DFT results

A two-dimensional structure of Sc₄SiOCl₄ was studied in r²SCAN, where its N(E) within ~0.2 eV of E_F equals 0.299 states/eV per atom. the cobalt nickel silicide Co₂NiSi₆ [P-3m1] ((0001) biaxial strain, ε = -2.4%) was studied in GGA-PBE, where its N(E) within ~0.2 eV of E_F equals 0.255 states/eV per atom and its ⟨σ_∥⟩ (tension positive) equals -7.612 GPa. the Cu-Ag-Ga-Sn compound Cu₄Ag₂GaSn [Amm2] was studied in WC, where its N(E) within ~0.2 eV of E_F equals 0.261 states/eV per atom. the Mo-Ru compound Mo₂Ru₃ [P-3m1] was studied in GGA-PBEsol, where its N(E) within ~0.2 eV of E_F equals 0.987 states/eV per atom. Within GGA-PBEsol, the chromium tungsten nitride CrWN₂ [Pmm2] (shear strain of +1.5% between the [010] and [001] directions) (remark: doubtful) is found to have a N(E) within ~0.2 eV of E_F of 0.612 states/eV per atom, an average Fermi velocity of 3.423 10⁵ m/s, a total energy per atom referenced to zero strain of 1.555 meV per atom and a σ_shear of 3.668 GPa. Within GGA-PBEsol, the Ta-Al compound TaAl₂ [P6₂22] is found to have a N(E) within ~0.2 eV of E_F of 0.684 states/eV per atom. Within GGA-PBEsol, the zirconium titanium niobium nitride ZrTi₂Nb₂N₅ [R3m] (uniaxial strain ∥ [0001]: -1.2%) (remark: doubtful: the k-mesh, or the interpolation on it, may be too coarse) is found to have a N(E) within ~0.2 eV of E_F of 0.428 states/eV per atom. the Ti-Nb-Mo compound TiNbMo₂ [Imm2] ((001) biaxial strain, ε = +1.6%) was studied in rev-vdW-DF2, where its N(E) within ~0.2 eV of E_F equals 0.936 states/eV per atom, its total energy per atom referenced to zero strain equals 7.110 meV per atom and its ⟨σ_∥⟩ (tension positive) equals 3.886 GPa. beta-molybdenum monoboride (under an applied pressure of 2.5 GPa) was studied in rSCAN, where its N(E) within ~0.2 eV of E_F equals 0.418 states/eV per atom and its average Fermi velocity equals 6.094 10⁵ m/s. Within GGA-PBEsol, corundum-type Ti2O3 [R-3c] (+1.5% uniaxial strain along [0001], other dimensions held) (remark: doubtful) is found to have a N(E) within ~0.2 eV of E_F of 0.443 states/eV per atom. A two-dimensional structure of iridium molybdenum oxide IrMoO₄ was studied in GGA-PBE, where its N(E) within ~0.2 eV of E_F equals 0.425 states/eV per atom. CsCl-type iron monoaluminide ((001) biaxial strain, ε = +1%) was studied in GGA-PBE, where its N(E) within ~0.2 eV of E_F equals 1.131 states/eV per atom, its average Fermi velocity equals 2.970 10⁵ m/s, its spin polarization around the Fermi energy equals -77.86 %, its maximum spin magnetic moment on a single atom equals 0.762 Bohr magnetons, its total energy per atom referenced to zero strain equals 1.612 meV per atom and its ⟨σ_∥⟩ (tension positive) equals 2.156 GPa. In experiments on unstrained FeAl (Pm-3m), the ordered moment is 0 μB (for Fe). MoTi3Si2Ge2 [Pmm2] was studied in r²SCAN, where its N(E) within ~0.2 eV of E_F equals 0.456 states/eV per atom. the Au-In compound AuIn [Cm] was studied in GGA-PBEsol, where its N(E) within ~0.2 eV of E_F equals 0.368 states/eV per atom. Within GGA-PBE, the silver indium tin antimonide Ag₃In₃SnSb [Pmm2] (remark: doubtful: the k-mesh, or the interpolation on it, may be too coarse) is found to have a N(E) within ~0.2 eV of E_F of 0.367 states/eV per atom. Within PBE+SOC, WC-type tantalum(IV) carbide is found to have a N(E) within ~0.2 eV of E_F of 0.797 states/eV per atom and an average Fermi velocity of 3.714 10⁵ m/s. the Fe-Co-Ni compound Fe₃Co₃Ni₄ [P4mm] (uniaxial strain ∥ [001]: -2%) was studied in GGA-PBE, where its N(E) within ~0.2 eV of E_F equals 0.832 states/eV per atom, its spin polarization around the Fermi energy equals -60.26 %, its maximum spin magnetic moment on a single atom equals 2.644 Bohr magnetons, its total energy per atom referenced to zero strain equals 2.866 meV per atom and its tension-positive uniaxial stress equals -3.825 GPa. Within LDA, zirconium(IV) telluride (ZrTe₂) [P-3m1] is found to have a N(E) within ~0.2 eV of E_F of 0.324 states/eV per atom and an average Fermi velocity of 5.361 10⁵ m/s. HfW2CN2 [P3m1] (at 12 GPa) was studied in LDA, where its N(E) within ~0.2 eV of E_F equals 0.413 states/eV per atom. Ru₂AsSe [Pmm2] was studied in GGA-PBEsol, where its N(E) within ~0.2 eV of E_F equals 0.566 states/eV per atom and its average Fermi velocity equals 3.341 10⁵ m/s. Within WC, δ2-molybdenum mononitride (uniaxial strain ∥ [1-100]: +3%) is found to have a N(E) within ~0.2 eV of E_F of 0.494 states/eV per atom and an average Fermi velocity of 6.540 10⁵ m/s. Within rev-vdW-DF2, the manganese nickel tin sulfide MnNi₂SnS₆ [Cm] (+3% (001) biaxial strain, out-of-plane dimension fixed) is found to have a N(E) within ~0.2 eV of E_F of 0.537 states/eV per atom, a total energy per atom referenced to zero strain of 17.57 meV per atom and a ⟨σ_∥⟩ (tension positive) of 5.226 GPa. Within LDA, NbNBr [Pmn21] (on the lattice of NbNCl) is found to have a N(E) within ~0.2 eV of E_F of 0.418 states/eV per atom. Within AM05, the strontium zirconium ruthenium oxide Sr₂ZrRuO₆ [I4/m] is found to have a N(E) within ~0.2 eV of E_F of 0.281 states/eV per atom, a spin polarization around the Fermi energy of -78.82 % and a maximum spin magnetic moment on a single atom of 1.294 Bohr magnetons.